Within GGA-PBEsol, theta-Ga<sub>2</sub>Cu ((001)-plane biaxial strain: +4.5%, cell clamped out of plane) (remark: doubtful) is found to have an energy relative to the unstrained cell of 32.84 meV/atom.
Within r²SCAN, GaAlS3 in Pmn21 is found to have a mean electron effective mass of 0.37 m_e.
Within MACE-MPA-0 (machine-learned potential), NbCrPbSrO<sub>6</sub> in F-43m is found to have a shear modulus (Hill average) of 81.21 GPa, a Young's modulus (Hill average) of 208.7 GPa, an elastic constant C11 of 270.2 GPa, an elastic constant C12 of 107.8 GPa and an elastic constant C44 of 81.22 GPa.
Within LDA, Al<sub>3</sub>YN<sub>4</sub> in Cmmm (remark: doubtful: it includes the strain energy of another functional's geometry) is found to have a formation energy of -1.53 eV/atom.
8H-zinc sulfide was studied in HSE06@PBE, where its calculated band gap equals 3.34 eV. In experiments on it, the band gap is 3.83 eV (8H).
Within PW91, tungsten ditelluride in Pa-3 is found to have a density of states within about 0.4 eV of the Fermi level of 1.255 states/eV per atom.
Within GGA-PBE, HfWO5 in Pm (+3% biaxial strain in the (100) plane, other dimensions held) (remark: doubtful) is found to have an energy relative to the unstrained cell of 24.42 meV/atom.
Within PBE+D3(BJ), ordered Sb<sub>2</sub>Se<sub>0.5</sub>Te<sub>2.5</sub> in R-3m ((001)-plane biaxial strain: -2.25%, cell clamped out of plane) is found to have a calculated band gap of 0.00 eV.
Within WC, TiIrAl2 in I4/mmm is found to have a density of states within about 0.2 eV of the Fermi level of 0.808 states/eV per atom, a mean Fermi velocity of 2.707 10⁵ m/s, a spin polarisation near the Fermi level of 78.64 % and a largest spin moment on one atom of 0.973 μB.
Within GGA-PBE, Pt4PbBi2Sb in Pmm2 (+3% biaxial strain in the (001) plane) is found to have a volume of 23.5 Å³/atom.
MgZnTe2 in P3m1 was studied in r²SCAN+D3(BJ), where its volume equals 30.6 Å³/atom.
Within GGA-PBEsol, InGaN2 in P-4m2 is found to have a volume of 13.3 Å³/atom.
L10 PtNi in P4/mmm was studied in EAM (force field), where its volume equals 12.6 Å³/atom.
CoIrSi<sub>2</sub> in P2<sub>1</sub> was studied in GGA-PBEsol, where its volume equals 12.0 Å³/atom.
Co<sub>2</sub>PtSi<sub>6</sub> in Immm was studied in GGA-PBEsol, where its density of states within about 0.2 eV of the Fermi level equals 0.298 states/eV per atom.
SbNbO<sub>4</sub> in P2<sub>1</sub>/c (initial symmetry P21/c) was studied in GGA-PBEsol, where its calculated smallest direct gap equals 2.091 eV. Experimentally, SbNbO4 (Pna21) has a band gap of 3.12 eV (powder).
BAlN<sub>2</sub> in Cm was studied in GGA-PBEsol, where its formation energy equals -1.10 eV/atom.
Within r²SCAN, perovskite RbMnF3 in Pm-3m is found to have a volume of 15.1 Å³/atom.
Al<sub>2</sub>GaLuO<sub>6</sub> in Cm was studied in GGA-PBEsol, where its lattice constant a equals 12.49 Å, its lattice constant b equals 3.125 Å, its lattice constant c equals 5.878 Å, its density equals 5.849 g/cm³, its mean distance to the nearest neighbour equals 1.832 Å and its β of the conventional cell equals 102.4 °.
A sheet of VSSe (keeping the MoSSe lattice) was studied in GGA-PBEsol, where its work function equals 5.70 eV.
MgCdSSe in P3m1 was studied in SevenNet-l3i5 (machine-learned potential), where its formation energy equals -0.96 eV/atom.
Within vdW-DF-cx, ordered PbS<sub>0.25</sub>Se<sub>0.75</sub> in Pm (keeping the Sn<sub>4</sub>SSe<sub>3</sub> lattice) is found to have a calculated band gap of 0.00 eV.
Within MACE-MPA-0 (machine-learned potential), ScGa2AlO6 in R3 is found to have a bulk modulus of 188 GPa.
Ga<sub>3</sub>Nb<sub>2</sub>Hf<sub>3</sub> in P6<sub>3</sub>/mcm was studied in LDA, where its lattice constant a equals 7.778 Å, its lattice constant c equals 5.341 Å, its density equals 11.04 g/cm³ and its mean distance to the nearest neighbour equals 2.691 Å. In experiments on it, a = 7.879, c = 5.447 Å (diffraction).
Within LDA, FeLa<sub>2</sub>BaO<sub>6</sub> in R-3 (remark: doubtful: it includes the strain energy of another functional's geometry) is found to have a formation energy of -2.83 eV/atom.
InAl2GaO6 in R3 (+3% biaxial strain in the (0001) plane, other dimensions held) was studied in GGA-PBE, where its static dielectric constant equals 16.8.
Within LDA, Nb<sub>2</sub>Si<sub>3</sub>C<sub>5</sub> in R3m (at 4 gigapascals) is found to have a density of states within about 0.2 eV of the Fermi level of 0.244 states/eV per atom.
Within GLLB-SC, a sheet of ordered W<sub>0.5</sub>Mo<sub>0.5</sub>Te<sub>2</sub> (-0.8% in-plane biaxial strain) is found to have a mean electron effective mass of 0.40 m_e.
Within PBE+D3(BJ), ZnSnO<sub>2</sub> in P4mm (remark: doubtful) is found to have a hole mass (harmonic mean over directions) of 1.099 m_e.
monoclinic HfO2 in P21/c (-3% uniaxial strain along [010]) was studied in vdW-DF-cx (remark: doubtful), where its hole mass (harmonic mean over directions) equals 2.646 m_e.
Within rev-vdW-DF2, ordered NaBr<sub>0.75</sub>Cl<sub>0.25</sub> in Pm-3m (at 1 gigapascals) is found to have a mean electron effective mass of 0.32 m_e.
Mo2Se3Te in P3m1 (+2.4% biaxial strain in the (0001) plane) was studied in PBE+D3(BJ), where its energy relative to the unstrained cell equals 14.09 meV/atom and its mean in-plane stress, positive in tension equals 4.480 GPa.